First-principles data

Within r2SCAN, SrYZn2Ga2 (P-3m1) is found to have a lowest optical phonon at the zone centre (negative if imaginary) of 79.19 cm⁻¹.

Sc2Se2O6ClF (Pm) was studied in r2SCAN, where its mean electronic relative permittivity equals 3.201 and its long-wavelength refractive index (mean over directions) equals 1.789.

ZrMg2O4 (Imma) was studied in SCAN0, where its calculated band gap equals 6.6 eV.

ordered PtSe0.75S0.25 (I-42m) was studied in PET-OMAD-S (machine-learned potential), where its volume equals 21 Å³ per atom.

MgAl3O (Pm-3m) was studied in PBEsol, where its volume equals 16 Å³ per atom.

Ca2SrSe3 (P-3m1) was studied in r2SCAN (remark: without LO-TO splitting), where its highest zone-center phonon equals 253 cm⁻¹.

Within PET-OMAD-S+D3(BJ) (machine-learned potential), AlGa2NP2 (I-4m2) (uniaxial strain ε = +3% along [001]) is found to have an energy relative to the unstrained cell of 4.078 meV/atom and a uniaxial stress, positive in tension of 2.835 GPa.

Ba5AsP7 (Cm) was studied in PET-OMat-S (machine-learned potential), where its volume equals 31 Å³ per atom.

Within HSE06, AuPt2Mo (P4/mmm) is found to have an elastic Debye temperature of 283.3 K.

Zn3La (Pmmn) (in the unit cell of LaAl3) was studied in SOGGA, where its density of states within about 0.2 eV of the Fermi level equals 0.846 states/eV per atom.

ordered Ba0.25Ca0.75Pb2 (R32) was studied in PBEsol, where its formation energy equals -0.2 eV per atom.

Within r2SCAN, NaAgC2 (P4/mmm) is found to have a hole mass (harmonic mean over directions) of 0.894 m_e.

Within AM05, ordered Mg0.75Cd0.25Ge2 (R-3m) is found to have a formation energy of 0.0 eV per atom.

Sn2PbSrO6 (R3) (uniaxial strain ε = -1.6% along [0001]) was studied in DD-r2SCANH+SOC, where its calculated band gap equals 4.3 eV.

Ta2WMo (F-43m) was studied in PBEsol, where its volume equals 16 Å³ per atom.

CrTiCoSi (F-43m) (on the lattice of CrMnCoSi) was studied in r2SCAN-L, where its density of states within about 0.2 eV of the Fermi level equals 1.016 states/eV per atom, its mean Fermi velocity equals 1.358 10⁵ m/s, its spin polarisation near the Fermi level equals -97.27 % and its largest spin moment on one atom equals 0.850 μB.

Within HSE06, Nb2ZrC2 (Immm) is found to have a calculated band gap of 0.0 eV.

Within HSE06, Mn3Al2Zr (P4/mmm) is found to have a density of states within about 0.2 eV of the Fermi level of 0.367 states/eV per atom, a spin polarisation near the Fermi level of -29.18 %, a shear modulus (Hill average) of 50.96 GPa, a Young's modulus (Hill average) of 126.7 GPa, an elastic constant C11 of 127.9 GPa and an elastic constant C12 of 51.20 GPa.

Within r2SCAN, ordered AlP0.5As0.5 (P3m1) (pressurized to 0.5 GPa) is found to have a change in volume of -0.592 %.

Within SOGGA, GaRuZn (Pmmm) is found to have a Poisson's ratio (Hill average) of 0.304, a longitudinal speed of sound in a polycrystal of 5.337 km/s, a transverse speed of sound in a polycrystal of 2.834 km/s and an elastic Debye temperature of 371.6 K.

orthorhombic RuB2 (+1% equibiaxial strain in (100), other strain components zero) was studied in HSE06, where its calculated band gap equals 0.0 eV. Experiment gives unstrained RuB2 (Pmmn) a band gap of 0 eV (a metal, no gap).

Within MACE-MPA-0 (machine-learned potential), ordered NaSn0.5Ge0.5Te2 (Fmm2) is found to have a volume of 39 Å³ per atom.

Within r2SCAN+SOC, RuIrMoW (Pmmm) is found to have a volume of 15 Å³ per atom.

L12 Co3Ti (under biaxial strain of +0.75% in the (001) plane) was studied in MACE-MPA-0 (machine-learned potential), where its volume equals 12 Å³ per atom. Experimentally, unstrained Co3Ti (Pm-3m) has a volume of 11.38 Å³/atom (diffraction).

Within r2SCAN, VGa3O7 (R3m) (+2% equibiaxial strain in (11-20), other strain components zero) is found to have a static dielectric constant of 10.

Within LDA, GaHg2CuTe4 (I-42m) (remark: without LO-TO splitting) is found to have a highest zone-center phonon of 194 cm⁻¹.

Within CAM-B3LYP, AlZnIrTi (F-43m) is found to have a calculated smallest direct gap of 3.708 eV.

Hf3MnP4 (P3m1) was studied in HSE06, where its density of states within about 0.2 eV of the Fermi level equals 0.242 states/eV per atom.

Within HSE06, ordered Zn0.5Cd0.5S0.5Se0.5 (Cm) is found to have a volume of 24 Å³ per atom.

InIrTiMg (F-43m) was studied in B3LYP, where its calculated smallest direct gap equals 2.013 eV.

Within N12, PtMgZnSb (F-43m) is found to have a volume of 18 Å³ per atom.

Ni2AlRu3 (P3m1) was studied in r2SCAN, where its elastic constant C44 equals 103.1 GPa, its Poisson's ratio (Hill average) equals 0.289, its longitudinal speed of sound in a polycrystal equals 6.477 km/s, its transverse speed of sound in a polycrystal equals 3.530 km/s and its elastic Debye temperature equals 502.9 K.